Simulation summary

At the HSE06+D3 level, β-acetonitrile (C$_2$H$_3$N) (Cmc2$_1$, no. 36) (pressurized to 6 GPa) shows a largest N–ligand distance in the first coordination shell of 1.153 Å and a change in cell volume of -23.87 %.

In experiments on unstrained SrGaSiH (P3m1), a = 4.188, c = 5.003 Å (diffraction). According to hybrid DFT (HSE06), SrGaSiH (P3m1, no. 156) ((10$\bar{1}$0) in-plane biaxial strain of -2.4%) has a lattice constant c of 4.865 Å, a mass per unit volume of 4.281 g/cm³ and an out-of-plane strain ε$_⊥$ for the (10$\bar{1}$0) orientation of 1.039 %.

According to DFT (r2SCAN), NaAc$_2$FeO$_6$ (Fm$\bar{3}$m, no. 225) (remark: not the ground state) has a maximum atom-resolved spin moment of 2.481 μB.

According to MACE-MPA-0 (machine-learned potential), Cu$_2$InAlO$_4$ (P2/m, no. 10) has a bulk modulus B of 139 GPa.

According to hybrid DFT (HSE06), NbFe$_2$Al (P4/mmm, no. 123) (remark: without LO-TO splitting) has a highest Γ-point phonon frequency of 409 cm-1.

At the EAM (force field) level, CoPt$_7$ (I4/mmm, no. 139) ((001) in-plane biaxial strain of +1.6%) shows an elastic strain energy of 5.586 meV atom⁻¹ and a mean biaxial stress (tension positive) of 3.713 GPa.

At the hybrid DFT (HSE06) level, Mg2Zn2TeS3 (Cm) shows an average volume per atom of 23.5 Å^3/atom.

At the DFT (r2SCAN) level, Ti$_5$Ir (C2/m, no. 12) shows a first-shell ⟨d⟩ at the Ti site of 2.936 Å.

According to DFT-LDA, MoRu (Pm$\bar{3}$m, no. 221) has a density of states within about 0.2 eV of the Fermi energy of 2.111 states/eV per atom, an average Fermi velocity of 3.343 10⁵ m/s and a maximum atom-resolved spin moment of 0.000 μB.

At the DFT (r2SCAN) level, PbSi$_4$O$_9$ (P$\bar{6}$c2, no. 188) shows a Debye temperature from elastic constants of 536.6 K.

According to SevenNet-0+D3(BJ) (machine-learned potential), TaF3Br (C2/m) (remark: doubtful: it relaxed to a cell whose proportions differ from the given one's by over 8%) has an average volume per atom of 20.2 Å^3/atom.

At the PET-MAD-S 1.6+D3(BJ) (machine-learned potential) level, AgSbF$_4$ (P4/mmm, no. 123) shows a bulk modulus B of 88 GPa.

At the DFT (r2SCAN) level, Y2FeC (Immm) (-1% biaxial strain in the (001) plane) shows a density of states within about 0.2 eV of the Fermi energy of 0.501 states/eV per atom, an average Fermi velocity of 3.573 10⁵ m/s, an electron spin polarization in an energy window around E$_F$ of -3.05 % and a maximum atom-resolved spin moment of 1.593 μB.

At the HSEsol level, In$_2$AlP$_2$As (P3m1, no. 156) shows a calculated minimum direct band gap of 1.285 eV and a median photon energy of the optical transitions of 4.771 eV.

At the DFT (PBEsol) level, Na$_2$BeGeSb$_2$ (P3m1, no. 156) (remark: doubtful) shows a hole eff. mass (directional harmonic avg.) of 0.473 mₑ.

According to DFT (PBEsol), Mn$_2$Co$_2$Pd$_2$GaAl (P$\bar{4}$m2, no. 115) has a c$_{13}$ of 159.1 GPa, a c$_{33}$ of 229.1 GPa, a c$_{44}$ of 113.2 GPa, a maximum atom-resolved spin moment of 3.459 μB, a Poisson's ratio (Voigt–Reuss–Hill average) of 0.327 and a polycrystalline longitudinal elastic wave velocity v$_l$ of 5.637 km s⁻¹.